Q: What does r2SCAN give for tetragonal Ta5Ge3 in I4/mcm, No. 140 (biaxially strained by -0.5% in the (001) plane)?
A: The (001) out-of-plane strain is 0.412 %.

Q: What does SevenNet-l3i5 (machine-learned potential) give for rhombohedral MnHfO3 in R3c, No. 161 (biaxially strained by +0.75% in the (0001) plane)?
A: The strain energy Es is 1.205 meV per atom and the ⟨σ∥⟩ (tension positive) is 2.089 GPa.

Task: estimate the vdW-DF-C09 result for orthorhombic Mn3Ni3Sn2 in Amm2, No. 38 ((001) plane strained biaxially by +2.4%, remaining dimensions unchanged).
Answer: N(E) within ~0.2 eV of EF 0.919 states/eV per atom, spin polarization ratio near the Fermi energy -13.80 % and max. atomic spin moment ms 2.341 μ_B

Q: What does PBEsol give for orthorhombic IrCoAl4 in Cmmm, No. 65 (-1.5% [100] uniaxial strain)?
A: The N(E) within ~0.2 eV of EF is 0.430 states/eV per atom, the strain energy Es is 3.730 meV per atom and the applied uniaxial stress (σ > 0 for tension) is -5.091 GPa.

Task: estimate the PBE result for L12 Ag3Au.
Answer: mean atomic volume 17.8 Å^3/atom

Q: What does WC give for hexagonal SiSn in P6_3mc, No. 186?
A: The lowest optical-branch frequency at the BZ center (negative for an imaginary mode) is 43.45 cm⁻¹.

Q: What does revPBE give for tetragonal silica in I4_1/amd, No. 141 (biaxially strained by +1.5% in the (100) plane)?
A: The strain energy Es is 5.328 meV per atom and the ⟨σ∥⟩ (tension positive) is 6.325 GPa.

Q: What does PBE give for w-BN in P63mc?
A: The compression modulus is 373 GPa.
In experiments on it, the bulk modulus is 400 GPa (wurtzite, 300 K).

Task: estimate the PBEsol result for cubic SrCaSn2O6 in Fm-3m, No. 225.
Answer: computed lowest direct bandgap 1.536 eV

Task: estimate the PBE result for B2 AuZn in Pm-3m, No. 221.
Answer: mean atomic volume 16.2 Å^3/atom
Measurements on it find a volume of 15.58 Å³/atom (diffraction).

Task: estimate the PET-OMAD-S (machine-learned potential) result for monoclinic Ni2GeSi in P2_1/m, No. 11 (under 7.5 GPa).
Answer: mean atomic volume 11.9 Å^3/atom

Q: What does PBEsol give for rhombohedral NiFe in R-3m, No. 166 (biaxially strained by +0.5% in the (0001) plane)?
A: The a-axis length is 2.490 Å, the c lattice constant is 12.21 Å, the theoretical density is 8.706 g/cm³, the mean nearest-neighbor separation is 2.490 Å, the shortest Ni–X distance (X in the first shell) is 2.490 Å and the first-shell Ni bond distance (max.) is 2.491 Å.
Measurements on unstrained NiFe (tetrataenite, P4/mmm) find a density of 8.275 g/cm³ (calculated from cell).

Task: estimate the PBE0@PBE result for trigonal InGaP2 in P3m1, No. 156 (+1.6% [0001] uniaxial strain, lateral dimensions fixed).
Answer: computed bandgap 2.26 eV
Measurements on unstrained Ga0.5In0.5P (alloy, F-43m) find a band gap of 1.9 eV (298 K, direct, random alloy (disordered Ga/In)).

Q: What does EAM (force field) give for cubic CoFe in Fd-3m, No. 227?
A: The mean atomic volume is 11.3 Å^3/atom.
As measured, CoFe (Pm-3m) has a volume of 11.66 Å³/atom (diffraction).

Q: What does PBE+D3(BJ) give for PdTeSe in P3m1 (-1% biaxial strain in the (11-20) plane)?
A: The a-axis length is 3.894 Å, the c lattice constant is 14.42 Å, the theoretical density is 8.152 g/cm³, the mean nearest-neighbor separation is 2.602 Å, the shortest Te–X distance (X in the first shell) is 2.645 Å and the first-shell Te bond distance (max.) is 2.659 Å.

Task: estimate the PBEsol result for orthorhombic TiTa in Cmmm, No. 65 (biaxially strained by +3% in the (001) plane).
Answer: lowest optical-branch frequency at the BZ center (negative for an imaginary mode) -83.25 cm⁻¹

Q: What does PBE give for L1₀-ordered AuAg (+3% [100] uniaxial strain, lateral dimensions fixed)?
A: The mean nearest-neighbor separation is 2.909 Å, the shortest Au–X distance (X in the first shell) is 2.909 Å and the first-shell Au bond distance (max.) is 2.997 Å.

Q: What does LDA give for rhombohedral Ga3AlP4 in R3m, No. 160?
A: The mean atomic volume is 19.8 Å^3/atom.

Task: estimate the SevenNet-l3i5+D3(BJ) (machine-learned potential) result for WMoS3Se in P3m1 (-1.5% biaxial strain in the (0001) plane).
Answer: strain energy Es 6.502 meV per atom and ⟨σ∥⟩ (tension positive) -3.966 GPa

Q: What does MACE-MPA-0 (machine-learned potential) give for tetragonal RhCuAl2 in P4/mmm, No. 123 (at the lattice parameters of NiCuAl2)?
A: The lowest optical-branch frequency at the BZ center (negative for an imaginary mode) is 132.5 cm⁻¹.

Task: estimate the SevenNet-l3i5+D3(BJ) (machine-learned potential) result for Cu2ZnSnS4 in I-42m.
Answer: mean atomic volume 19.5 Å^3/atom
When Cu2ZnSnS4 (I-4) is measured, the volume is 20.02 Å³/atom (293 K, diffraction).

Q: What does WC give for NiAs-type PtSn in P63/mmc (-2% uniaxial strain along [11-20])?
A: The DOS at EF is 0.391 states/eV per atom and the mean Fermi speed is 9.484 10⁵ m/s.

Task: estimate the PBEsol result for 3C-silicon carbide in F-43m, No. 216 (biaxially strained by -1% in the (001) plane).
Answer: strain energy Es 2.871 meV per atom and ⟨σ∥⟩ (tension positive) -4.449 GPa

Q: What does LDA give for monoclinic Cd4S2SeTe in Cm, No. 8 ((001) plane strained biaxially by -3%, remaining dimensions unchanged) (remark: doubtful: the gap is so narrow that the bands may be inverted)?
A: The reciprocal of the direction-averaged inverse hole effective mass is 0.166 mₑ.

Task: estimate the r2SCAN result for tetragonal La2ScTiO6 in P4/mmm, No. 123 (under 3 GPa) (remark: doubtful).
Answer: net spin moment 0.09 Bohr magnetons per atom

Q: What does PBEsol give for rhombohedral YAsTeSe in R3m, No. 160?
A: The theoretical density is 5.821 g/cm³, the mean nearest-neighbor separation is 2.811 Å, the a-axis length is 4.331 Å, the c lattice constant is 19.52 Å and the average distance from the As site to its 3 nearest neighbors is 2.598 Å.

Task: estimate the r²SCAN+rVV10 result for hexagonal titanium arsenide in P6_3/mmc, No. 194 (remark: doubtful: it includes the strain energy of another functional's geometry).
Answer: formation energy per atom -1.07 eV/atom

Task: estimate the MACE-MPA-0 (machine-learned potential) result for TaNbSe5 in Cm.
Answer: lowest optical-branch frequency at the BZ center (negative for an imaginary mode) -42.89 cm⁻¹

Task: estimate the AM05 result for trigonal Zr3Mo3CN5 in P3m1, No. 156 (remark: doubtful: it includes the strain energy of another functional's geometry).
Answer: formation energy per atom -1.09 eV/atom

Q: What does r²SCAN+D4 give for trigonal Ga2Al2Se3S in P3m1, No. 156?
A: The computed lowest direct bandgap is 2.075 eV.

Q: What does PBEsol give for a two-dimensional (2D) nanosheet of germanium telluride (biaxially strained in plane by +1.5%)?
A: The electron affinity χ is 3.50 eV.

Q: What does PET-MAD-S 1.6 (machine-learned potential) give for trigonal Al3PAs2 in P3m1, No. 156?
A: The lowest optical-branch frequency at the BZ center (negative for an imaginary mode) is 68.93 cm⁻¹.